Simulation summary

DFT-r2SCAN predicts that a (001)-oriented monoclinic Cr2Rh5 surface (space group C2/c) (10.1-Å-thick slab) (remark: doubtful) has a vacuum work function of 4.33 eV.
PET-OMAD-S (machine-learned potential) predicts that Mg at the Sc position in rhombohedral ScZr3Ru4 (space group R-3m) (substitution level 1/4) has a substitution energy of 1.10 eV.
MS-B86bl predicts that a (110) film of CaMgAuIn (~12 Å thick, indexed on the ordered crystal's axes, outermost In replaced by Cd) (remark: doubtful) has an average DOS within approximately ±0.2 eV of the Fermi level of 0.572 states/eV per atom.
optPBE-vdW gives a (11-20)-oriented rhombohedral MgZr3 surface (space group R-3m) (12.7-Å-thick slab) (remark: doubtful: it includes the strain energy of another functional's geometry) a surface formation energy of 1.51 J m-2.
MACE-MPA-0 (machine-learned potential) gives tetragonal HfGeSe (space group P4/nmm) a V/N of 18.9 Å3/atom. As measured, it has a volume of 18.61 Å³/atom (diffraction).
r2SCAN+rVV10 gives a (100)-oriented tetragonal Cs2CuAuBr6 surface (space group I4/mmm) (15.1-Å-thick slab) a computed minimum direct energy gap of 1.002 eV.
rVV10 predicts that ZrTiI4 (space group Cm) (remark: without LO-TO splitting) has a highest phonon wavenumber at q = 0 (without LO–TO splitting) of 246 cm^-1.
MACE-MPA-0 (machine-learned potential) predicts that tetragonal Cu2CrSe4 (space group P-42m) (remark: doubtful: it includes the strain energy of another functional's geometry) has a heat of formation of -0.25 eV atom⁻¹.
MS1 predicts that tetragonal Ta4Pt (space group I4/m) has an average DOS within approximately ±0.4 eV of the Fermi level of 0.742 states/eV per atom.
MACE-MPA-0 (machine-learned potential) gives a neutral Ta vacancy (next to 2 Au and 12 Ta) in tetragonal Ta3Au2 (space group I4/mmm) (tantalum-rich, 25 atoms/cell) an E_f of 2.87 eV.
r2SCAN+D3(BJ) predicts that Gd at the Hf position in 1T-hafnium disulfide (space group P-3m1) (substitution level 1/9) has a computed largest Eg near the Fermi energy of 1.408 eV and a computed ε(lowest unoccupied) − ε(highest occupied) of 0.000 eV. In the lab, undoped HfS2 (P-3m1) shows a band gap of 1.96 eV.
DFT-r2SCAN gives orthorhombic V12AuGa3 (space group Pmmm) an average DOS within approximately ±0.4 eV of the Fermi level of 1.295 states/eV per atom.